Calculated properties

| crystal | space group | functional | result | experimental value |
|---|---|---|---|---|
| CaP₂Zn₂ | P3̄m1, trigonal | DFT (PBEsol) | atomic volume 18.5 Å^3/atom | volume 19.31 Å³/atom (diffraction) |
| Pd2CuSn | P4/mmm | DFT (r2SCAN) | ρ_ph(300 K) in the ab plane 13.26 μΩ cm; phonon contribution to the c-axis resistivity at 300 K 7.646 μΩ cm; λ_e-ph 0.360; electronic mean free path ℓ at 300 K 10.84 nm | - |